DFT results

Formula  Symmetry  Case  experimental value  Theory  Result
C18H8N4O2  C2/m  under an applied pressure of 2 GPa  -  r2SCAN+D3(BJ)  theoretical bandgap 1.53 eV
NaRuFeP2  F222  F222 order  -  DFT (r2SCAN)  mass density 5.547 g/cm³; average nearest-neighbor distance 2.374 Å; lattice parameter along the a axis 5.514 Å; b-axis length 9.493 Å; c 16.60 Å
TaRuFeTl  F-43m  -  -  N12  C44 91.40 GPa; Poisson's ratio (Hill) 0.321; polycrystalline longitudinal elastic wave velocity vl 4.747 km/s; isotropic aggregate VS 2.437 km/s; θD from elastic constants 327.5 K
CsLiTeBr4Cl2  C2  under an applied pressure of 2 GPa  -  sX-LDA  theoretical bandgap 2.94 eV
Sr2SnO4  P42/ncm  -0.5% uniaxial strain along [001]  unstrained Sr2SnO4 (Cmce): optical gap 4.6 eV (roughly, at an unstated temperature, by optical absorption)  DFT (PBEsol)  theoretical Eg^dir 2.916 eV
Mg7Se5Te2  R3m  -  -  hybrid DFT (HSE06)  theoretical Eg^dir 2.453 eV
W2ReSSe5  Cm  +3% (001) biaxial strain  -  r2SCAN+D3(BJ)  lattice parameter along the a axis 5.848 Å; b-axis length 10.06 Å; c 6.627 Å; mass density 8.720 g/cm³; average nearest-neighbor distance 2.473 Å; minimum first-shell coordination distance d_min of Re 2.379 Å
La2Cu2O5  Pbam  +2.4% biaxial strain in the (001) plane  unstrained La2Cu2O5 (Pbam): volume 12.52 Å³/atom (296 K, diffraction)  DFT (r2SCAN)  V/N 12.8 Å³/atom
WGe2  Fddd  -  -  DFT (PBEsol)  V/N 15.0 Å³/atom
Ti2GaN  P63/mmc  -0.8% uniaxial strain along [1-100]  -  DFT (r2SCAN)  strain averaged over the two transverse directions 0.178 %
TaTi5Fe4Cu2  I4/mmm  -  -  DFT (r2SCAN)  theoretical bandgap 0.00 eV
Sr4MgZn3Ge4  Imm2  -  -  SevenNet-0 (machine-learned potential)  V/N 26.0 Å³/atom